DFT results

## LiAs [P3_221]
DFT (r2SCAN) results
atomic volume: 18.2 Å^3/atom
experimental value: LiAs (P21/c): volume = 18.01 Å³/atom (diffraction)

## monoclinic WO3 [P2_1/c], element: O
r2SCAN+U results
surface V_O formation energy: 3.92 eV

## LiLaSi [P4/nmm]
optB86b-vdW results
total magnetic moment per atom: 0.00 μB per atom

## Li3AlSb2 [I-42d], (110) surface
DFT (r2SCAN) results
surface energy σ: 0.51 J/m2

## GeTa2O6 [C2/c]
r2SCAN+rVV10 results
atomic volume: 12.4 Å^3/atom

## LaBe3N3 [Pm-3n]
DFT (r2SCAN) results
mass per unit volume: 5.45 g cm⁻³
cohesive energy: 5.41 eV per atom

## Ge2SiO6 [C2/m]
r2SCAN+rVV10 results
atomic volume: 9.1 Å^3/atom

## (312) Sr4GeTe2 surface [I-42d]
r2SCAN+rVV10 results
remark: may be polar
surface energy σ: 0.69 J/m2